Calculated properties

When Cr6GaBi (space group P-6m2) is calculated with PBE, the enthalpy of formation is 0.40 eV per atom.
When lanthanum zirconium oxide (space group Cmc2_1, No. 36) is calculated with SevenNet-l3i5 (machine-learned potential), the enthalpy of formation is -3.40 eV per atom. Experimentally, La2Zr2O7 (Fd-3m) has a formation enthalpy of -4102 kJ/mol (powder, 298 K, high-temperature oxide melt drop solution calorimetry).